First-principles data

Ir2MgGa [Fm-3m, No. 225]
functional: r2SCAN
N(E) within ~0.2 eV of E_F: 0.246 states/eV per atom
average Fermi velocity: 10.29 10⁵ m/s
direction-averaged ω_p: 7.036 eV
(ρλ)_avg over directions: 10.77 10⁻¹⁶ Ω m²

La2Bi [I4/mmm]
functional: PBEsol
N(E) within ~0.2 eV of E_F: 1.398 states/eV per atom

YZrIr2Al [I-4m2, No. 119], uniaxial [001] strain of +1.2%
functional: HSEsol+SOC
N(E) within ~0.2 eV of E_F: 0.474 states/eV per atom
strain energy E_s: 1.268 meV per atom
uniaxial stress (tension positive): 1.911 GPa

famatinite Cu3SbS4 [I-42m], +2% uniaxial strain along [100]
functional: r2SCAN
N(E) within ~0.2 eV of E_F: 0.156 states/eV per atom
strain energy E_s: 1.260 meV per atom
uniaxial stress (tension positive): 1.039 GPa

MoRh3Al2 [P4/mmm, No. 123]
functional: r2SCAN
N(E) within ~0.2 eV of E_F: 0.348 states/eV per atom

HfZrCSe [P6_3mc, No. 186]
functional: r2SCAN
N(E) within ~0.2 eV of E_F: 0.183 states/eV per atom

Ti2CoIn [F-43m, No. 216]
functional: TASK
remark: doubtful
N(E) within ~0.2 eV of E_F: 0.629 states/eV per atom
average Fermi velocity: 2.034 10⁵ m/s
electron spin polarization in an energy window around E_F: 90.14 %
maximum local spin moment: 1.650 μB

ZrCu2Hg [Fm-3m]
functional: HSE12
N(E) within ~0.2 eV of E_F: 0.242 states/eV per atom
average Fermi velocity: 7.345 10⁵ m/s

Pt3Cd [Pm-3m], -0.8% biaxial strain in the (001) plane
functional: GAM
N(E) within ~0.2 eV of E_F: 1.032 states/eV per atom
average Fermi velocity: 3.767 10⁵ m/s
strain energy E_s: 1.107 meV per atom
average in-plane stress (tensile positive): -1.227 GPa

YScNi2Al4 [Amm2, No. 38]
functional: LDA
N(E) within ~0.2 eV of E_F: 0.487 states/eV per atom

MgScCu2 [P6_3/mmc, No. 194], at the lattice parameters of MgLaCu2
functional: LDA
N(E) within ~0.2 eV of E_F: 0.809 states/eV per atom

Fe6SnGe [P4/mmm], on the lattice of Fe6AlGe
functional: r2SCAN
N(E) within ~0.2 eV of E_F: 0.440 states/eV per atom
electron spin polarization in an energy window around E_F: -3.95 %
maximum local spin moment: 2.653 μB

YFe2GeSi [I4mm], +1.5% biaxial strain in the (001) plane, other dimensions held
functional: PBEsol
N(E) within ~0.2 eV of E_F: 0.955 states/eV per atom
maximum local spin moment: 0.000 μB
strain energy E_s: 6.451 meV per atom
average in-plane stress (tensile positive): 4.588 GPa

Co2AlSi2 [P-3m1, No. 164], (0001)-plane biaxial strain: +2%
functional: MS-PBEl
N(E) within ~0.2 eV of E_F: 0.322 states/eV per atom
strain energy E_s: 10.42 meV per atom
average in-plane stress (tensile positive): 6.767 GPa

SnGe [C2/m], at 2 GPa
functional: LDA
N(E) within ~0.2 eV of E_F: 0.011 states/eV per atom

C54 titanium disilicide [Fddd, No. 70], (100)-plane biaxial strain: +1.6%
functional: r2SCAN
N(E) within ~0.2 eV of E_F: 0.359 states/eV per atom
direction-averaged ω_p: 5.248 eV
(ρλ)_avg over directions: 12.11 10⁻¹⁶ Ω m²
strain energy E_s: 8.386 meV per atom
average in-plane stress (tensile positive): 5.712 GPa
experiment: unstrained TiSi2 (Fddd): plasma energy 4.2 eV (Drude fit to optical constants)

V3Sn [P4/mmm, No. 123]
functional: r2SCAN
N(E) within ~0.2 eV of E_F: 0.819 states/eV per atom
average Fermi velocity: 2.439 10⁵ m/s
direction-averaged ω_p: 3.364 eV
unscreened plasma energy in the basal plane: 3.492 eV
free-carrier plasma energy in the c direction: 3.093 eV
(ρλ)_avg over directions: 13.72 10⁻¹⁶ Ω m²

HfTiNbPd [P4mm]
functional: r2SCAN
N(E) within ~0.2 eV of E_F: 0.792 states/eV per atom
average Fermi velocity: 4.150 10⁵ m/s
direction-averaged ω_p: 5.079 eV
unscreened plasma energy in the basal plane: 5.590 eV
(ρλ)_avg over directions: 9.434 10⁻¹⁶ Ω m²
ρ_0λ within the basal plane: 7.773 10⁻¹⁶ Ω m²

HfIrPtNi [Pmmm, No. 47]
functional: PBEsol
N(E) within ~0.2 eV of E_F: 0.788 states/eV per atom
average Fermi velocity: 2.854 10⁵ m/s
electron spin polarization in an energy window around E_F: -3.81 %
isotropic shear modulus μ (Hill approximation): 125.0 GPa
isotropic Young's modulus in the Voigt–Reuss–Hill (VRH) scheme: 321.8 GPa
maximum local spin moment: 0.069 μB

Hf2Nb2C3N [Pmmm, No. 47]
functional: LDA (VWN)
N(E) within ~0.2 eV of E_F: 0.245 states/eV per atom

MnCoNiSn [F-43m, No. 216], at the lattice parameters of MnCoNiAl
functional: MS-PBEl
N(E) within ~0.2 eV of E_F: 0.546 states/eV per atom
average Fermi velocity: 4.169 10⁵ m/s
electron spin polarization in an energy window around E_F: -39.00 %
maximum local spin moment: 3.502 μB

CaZn2Ge2 [C2/m, No. 12]
functional: rVV10
N(E) within ~0.2 eV of E_F: 0.176 states/eV per atom

RuPt [P4/nmm]
functional: WC
N(E) within ~0.2 eV of E_F: 0.871 states/eV per atom
average Fermi velocity: 5.311 10⁵ m/s

Sr2Au2ZnSi5 [Amm2]
functional: HSE06
N(E) within ~0.2 eV of E_F: 0.321 states/eV per atom

Ru3CuAl4 [P4/mmm]
functional: LDA
N(E) within ~0.2 eV of E_F: 0.355 states/eV per atom

BaIrSiO6 [P312]
functional: PBEsol+SOC
N(E) within ~0.2 eV of E_F: 0.461 states/eV per atom
maximum local spin moment: 0.526 μB
maximum absolute local orbital moment: 0.124 μB

RhRuAl2 [Fm-3m]
functional: r2SCAN+rVV10
N(E) within ~0.2 eV of E_F: 0.257 states/eV per atom
average Fermi velocity: 8.919 10⁵ m/s

Ta2BeCo3 [R-3m]
functional: r2SCAN
N(E) within ~0.2 eV of E_F: 0.845 states/eV per atom

cobalt monophosphide (CoP) [Pnma, No. 62]
functional: r2SCAN+rVV10
N(E) within ~0.2 eV of E_F: 0.488 states/eV per atom

Hf2InGa [P4/mmm]
functional: HSE06
N(E) within ~0.2 eV of E_F: 0.464 states/eV per atom
isotropic shear modulus μ (Hill approximation): 61.77 GPa
isotropic Young's modulus in the Voigt–Reuss–Hill (VRH) scheme: 156.1 GPa
elastic tensor component C11: 205.4 GPa
elastic tensor component C12: 61.21 GPa
elastic tensor component C13: 68.39 GPa

FeB-type HfSi [Pnma], +0.5% biaxial strain in the (100) plane
functional: TASK
N(E) within ~0.2 eV of E_F: 0.184 states/eV per atom

Ga5PN3Sb [Imm2, No. 44]
functional: HSE06
N(E) within ~0.2 eV of E_F: 0.118 states/eV per atom